Calculations on the Ca-Au-Sn compound CaAu2Sn in P6_3/mmc with r²SCAN yield a modulus of the gold nuclear quadrupole coupling e²Qq/h of 32.4 MHz and a highest zero-field quadrupole resonance frequency of the Au nuclei of 16.2 MHz.

With r²SCAN, we obtain for Ba2RuPtGa6 in R-3m a modulus of the ruthenium nuclear quadrupole coupling e²Qq/h of 9.24 MHz, a highest zero-field quadrupole resonance frequency of the Ru nuclei of 2.77 MHz, a Vzz at the Pt nucleus of 8.37 ×10²¹ V/m² and an asymmetry parameter η of the Pt EFG tensor of 0.00.

Calculations on glassy CoZrP (atomic ratio Co:Zr:P = 76:7:17) with r²SCAN (remark: a learned potential made the glass; the density missed its lab check) yield a mean coordination by solid-angle shells of 12.033 and a mean bond length by solid-angle shells of 2.535 Å.

Calculations on conduction electrons in C12H16Br2N2Na2O7S2 in C2 with r²SCAN with spin–orbit coupling (remark: The electrons are so heavy that they may hop rather than move in bands, which the calculation assumes) yield a maximum power factor per unit relaxation time (PF/τ) at 600 K of 9.0 ×10¹⁰ W/(m K² s) and a maximum power factor per unit relaxation time (PF/τ) at 900 K of 7.8 ×10¹⁰ W/(m K² s).

Calculations on a missing phosphorus atom in pyrite platinum diphosphide with HSE yield a (-3/-2) level relative to the valence band maximum of 1.34 eV and a (-3/-2) level's depth below the conduction band minimum of 0.34 eV.

Calculations on iridium-193 Mössbauer spectra of V-Fe-Ir-Al compound VFeIrAl in F-43m with r²SCAN yield a quadrupole splitting (QS) at the Ir site of -0.17 mm/s, a Vzz at the Ir nucleus of -1.12 ×10²¹ V/m² and an asymmetry parameter η of the Ir EFG tensor of 0.00.

Calculations on EuSnP in P4/nmm with r²SCAN+U yield a θCW of -5.1 K. As measured, it has a Curie-Weiss temperature of 18.9 K (in a field perpendicular to c, by magnetic susceptibility, on a single crystal).

With r²SCAN with spin–orbit coupling, we obtain for holes in Bi3ScSe6 in P21/m (remark: The undoped crystal's own electrons and holes change the coefficient by 10 μV/K or more up to 10¹⁹ per cm³ at 600 K and up to 10²⁰ at 900 K, and the second set's often at heavier doping and lower temperature too. Those values, of which some even have their sign reversed, hang on the gap, and on giving electrons and holes the same relaxation time. r2SCAN usually makes a gap too narrow. HSE06 gives these bands a gap of 0.56 eV) a Seebeck coefficient S at T = 900 K and doping concentration 1e+19 cm⁻³ of 1 μV K⁻¹.

Calculations on iridium-193 Mössbauer spectra of Zr-Ni-Ir-In compound ZrNiIrIn in F-43m with r²SCAN yield a quadrupole splitting (QS) at the Ir site of 0.15 mm/s, a Vzz at the Ir nucleus of 1.00 ×10²¹ V/m² and an asymmetry parameter η of the Ir EFG tensor of 0.00.

Calculations on Mn5Sb in Cmmm with r²SCAN with spin–orbit coupling yield a Sb orbital magnetic moment (spin quantization axis along c) of 0.003 μB and an orbital magnetic moment of antimony with spins along the a axis of 0.003 μB.

Calculations on LaInIrO6 in P-31c with r²SCAN yield a Vzz at the Ir nucleus of 0.94 ×10²¹ V/m², an asymmetry parameter η of the Ir EFG tensor of 1, a modulus of the iridium nuclear quadrupole coupling e²Qq/h of 18.5 MHz and a highest zero-field quadrupole resonance frequency of the Ir nuclei of 10.7 MHz.

With r²SCAN, we obtain for HfFeIr in Imma a Vzz at the Hf nucleus of -1.35 ×10²¹ V/m², an asymmetry parameter η of the Hf EFG tensor of 0.01, a modulus of the hafnium nuclear quadrupole coupling e²Qq/h of 110 MHz, a highest zero-field quadrupole resonance frequency of the Hf nuclei of 23.6 MHz and an asymmetry parameter η of the Fe EFG tensor of 0.13.

Calculations on the Ba-Rh-Pd-Sn compound Ba2Rh3PdSn4 in P-4m2 with r²SCAN yield a stiffness matrix element C44 of 6.6 GPa and a stiffness matrix element C66 of 9.6 GPa.

With r²SCAN with spin–orbit coupling, we obtain for the Mn-Pd-Sn compound MnPd4Sn in C2/m an orbital magnetic moment of manganese with spins along [0.84 1 0.35] of 0.015 μB and an orbital magnetic moment of manganese with spins along [1 −0.22 0.03] of 0.016 μB.

With r²SCAN, we obtain for the Ni-Ir-Ga compound Ni3IrGa in P2_1/c a Vzz at the Ir nucleus of 7.03 ×10²¹ V/m², an asymmetry parameter η of the Ir EFG tensor of 0.71, a modulus of the iridium nuclear quadrupole coupling e²Qq/h of 139 MHz and a highest zero-field quadrupole resonance frequency of the Ir nuclei of 74.9 MHz.

With r²SCAN+rVV10 with HSE06 band edges, we obtain for R-3m Bi2Te3(0001) on I41/a SrZnF4(001) a valence band offset Ev(Bi2Te3) − Ev(SrZnF4) of 4.30 eV and a conduction band offset Ec(Bi2Te3) − Ec(SrZnF4) of -3.27 eV.

Calculations on a native palladium interstitial in PdSeO3 (palladium(II) selenite) in C2/m with r²SCAN+rVV10 with HSE06 band edges yield a (+1/+2) level relative to the valence band maximum of 0.04 eV.

With r²SCAN+rVV10, we obtain for KTl2OsCl8 in P2/m a Vzz at the Os nucleus of -17.1 ×10²¹ V/m², an asymmetry parameter η of the Os EFG tensor of 0.02, a modulus of the osmium nuclear quadrupole coupling e²Qq/h of 355 MHz and a highest zero-field quadrupole resonance frequency of the Os nuclei of 177 MHz.

With r²SCAN, we obtain for SnVO2 (tin vanadium oxide) in C2/m an antiferromagnetic transition temperature of 70 K, a T_ord (mean field) of 129 K, a θCW of 10 K, an energy width of the spin-wave spectrum of 50 meV, a largest spin-wave velocity of 7.5 km s⁻¹ and a slowest magnon speed of 2.8 km s⁻¹.

Calculations on a native titanium interstitial in TiSn7O16 (titanium tin oxide) in Immm (Δμ at the growth limit of lowest defect ΔHf) with r²SCAN with HSE06 band edges yield a defect formation energy at mid-gap of -0.10 eV.

Calculations on holes in LiNa3P2O7 in C222_1 with r²SCAN with spin–orbit coupling (remark: The holes are so heavy that they may hop rather than move in bands, which the calculation assumes) yield a maximum power factor per unit relaxation time (PF/τ) at 300 K of 6.9 ×10¹⁰ W/(m K² s).

Calculations on iridium-193 Mössbauer spectra of IrSnP (iridium tin phosphide) in P2_1/c with r²SCAN yield a quadrupole splitting (QS) at the Ir site of -0.55 mm/s, a Vzz at the Ir nucleus of -3.32 ×10²¹ V/m² and an asymmetry parameter η of the Ir EFG tensor of 0.69.

With r²SCAN, we obtain for the Fe-Ni-Pt compound Fe2NiPt in Pmmm a Vzz at the Pt nucleus of 11.0 ×10²¹ V/m² and an asymmetry parameter η of the Pt EFG tensor of 0.94.

Calculations on Ni(VO)2(PO4)2·4H2O in I4/m (at 300 K) with r²SCAN+U yield a κL ∥ a (within one 100 nm grain) of 4.6 W/m-K and a lattice thermal conductivity along the b axis within a single 100 nm grain of 4.6 W/m-K.

With r²SCAN, we obtain for Mg3Ir2Si (magnesium iridium silicide) in Fd-3m a Vzz at the Ir nucleus of -17.3 ×10²¹ V/m² and an asymmetry parameter η of the Ir EFG tensor of 0.00.

Calculations on AuIrF6 (gold iridium fluoride) in P-1 with r²SCAN+rVV10 yield a modulus of the iridium nuclear quadrupole coupling e²Qq/h of 551 MHz and a highest zero-field quadrupole resonance frequency of the Ir nuclei of 302 MHz.

With r²SCAN, we obtain for Sr2NiPt4Sb3 (strontium nickel platinum antimonide) in P-4m2 a Vzz at the Ni nucleus of 1.04 ×10²¹ V/m² and an asymmetry parameter η of the Ni EFG tensor of 0.57.

With r²SCAN+rVV10, we obtain for osmium-189 Mössbauer spectra of CoOs(NH3)6(SCN)6 in P-1 a signed quadrupole coupling constant (QCC) of Os of 18.61 mm/s, a Vzz at the Os nucleus of 26.1 ×10²¹ V/m² and an asymmetry parameter η of the Os EFG tensor of 0.71.

Calculations on CaYAuSi3 (calcium yttrium gold silicide) in Fmmm with r²SCAN yield a Vzz at the Au nucleus of 25.8 ×10²¹ V/m², an asymmetry parameter η of the Au EFG tensor of 0.02, a modulus of the gold nuclear quadrupole coupling e²Qq/h of 341 MHz and a highest zero-field quadrupole resonance frequency of the Au nuclei of 170 MHz.

Calculations on holes in melilite-type ZnBa2Ge2O7 with HSE06 with spin–orbit coupling (remark: The holes are so heavy that they may hop rather than move in bands, which the calculation assumes) yield a Seebeck coefficient S at T = 300 K and doping concentration 1e+18 cm⁻³ of 684 μV K⁻¹, a Seebeck coefficient S at T = 300 K and doping concentration 1e+19 cm⁻³ of 486 μV K⁻¹, a Seebeck coefficient S at T = 300 K and doping concentration 1e+20 cm⁻³ of 290 μV K⁻¹ and a Seebeck coefficient S at T = 300 K and doping concentration 1e+21 cm⁻³ of 121 μV K⁻¹.

Calculations on Cs2Au2PaTe4 (cesium gold protactinium telluride) in C2/m with r²SCAN+rVV10 shifted to the HSE06 gap yield an index of refraction at 589 nm for light polarized 40° from the c-axis of 2.60.

Calculations on Ag8AuF6 in P-3 with r²SCAN yield a Vzz at the Au nucleus of 1.98 ×10²¹ V/m², an asymmetry parameter η of the Au EFG tensor of 0.00, a modulus of the gold nuclear quadrupole coupling e²Qq/h of 26.2 MHz and a highest zero-field quadrupole resonance frequency of the Au nuclei of 13.1 MHz.